Calculated properties

## Ag2Al2SSe3 in C2, +1.2% uniaxial strain along [100]
r2SCAN+rVV10 results
cell volume per atom: 23.3 Å³/atom

## ZnSiGeO$_5$ in No. 15
DFT (PBEsol) results
polycrystalline shear modulus in the Voigt-Reuss-Hill approximation: 69.82 GPa
VRH-averaged elastic modulus E: 186.3 GPa
highest phonon frequency at q = 0 for the cell used in the calculation: 898.7 1/cm
VRH Poisson's ratio: 0.334
polycrystalline longitudinal sound velocity: 7.579 km/s
transverse acoustic velocity v$_T$ in polycrystalline form: 3.780 km/s

## CdZn$_4$S$_2$Te$_3$ in No. 160
DFT (PBEsol) results
hole effective mass m$_h$* harmonically averaged over directions: 0.202 m_0
polycrystalline shear modulus in the Voigt-Reuss-Hill approximation: 23.45 GPa
VRH-averaged elastic modulus E: 61.69 GPa
c$_{11}$: 92.00 GPa
c$_{12}$: 38.83 GPa

## InGa3Sb4 in P3m1
DFT (PBEsol) results
polycrystalline shear modulus in the Voigt-Reuss-Hill approximation: 25.26 GPa
VRH-averaged elastic modulus E: 64.47 GPa
c$_{11}$: 83.19 GPa
c$_{12}$: 33.43 GPa
c$_{13}$: 24.43 GPa
c$_{33}$: 101.1 GPa

## GaAl$_5$N$_5$Sb in No. 156
HISS results
theoretical E$_{gap}$: 0.00 eV

## beryllium mercury zinc telluride (Be$_2$HgZnTe$_4$) in No. 8
HSE06 hybrid DFT results
cell volume per atom: 27.0 Å³/atom

## LuCuOS in No. 166
MACE-MPA-0 (machine-learned potential) results
remark: without LO-TO splitting
highest-frequency Γ mode without LO–TO splitting: 464 1/cm

## Cd$_5$SeTe$_4$ in No. 119
MGGAC results
theoretical E$_g$^dir: 1.880 eV
measured: Cd5SeTe4 (alloy, F-43m): band gap = 1.43 eV (photoluminescence)

## Ba$_3$OSe$_2$ in No. 164
MS0 results
cell volume per atom: 30.9 Å³/atom

## WC-type RuB, (11$\bar{2}$0) in-plane biaxial strain of +2.4%
PBEsol+DMFT results
maximum long-time d-shell magnetic moment in the paramagnetic phase: 0.058 μB
largest equal-time local magnetic moment of any d shell: 1.514 μB
ratio of the quasiparticle effective mass to the band mass: 1.140

## GeSn in No. 53
r2SCAN meta-GGA results
theoretical E$_{gap}$: 0.00 eV

## HfSi$_5$C$_6$ in No. 146, (0001) in-plane biaxial strain of +3%
GFN1-xTB (tight binding) results
cell volume per atom: 12.6 Å³/atom